Computed values

In experiments on GaAl2N3 (alloy, P63mc), the refractive index is 2.211 (film, along c, prism coupling at 632.8 nm).
Q: What does DFT (PBEsol) give for GaAl2N3 (P3m1) (+3% uniaxial strain parallel to [0001])?
A: The lowest zone-center optical phonon frequency (negative if imaginary) is 143.9 cm-1, the mean electronic dielectric constant ε∞ is 5.063, the directionally averaged long-wavelength refractive index is 2.250 and the optical anisotropy Δn (ne − no) is 0.034.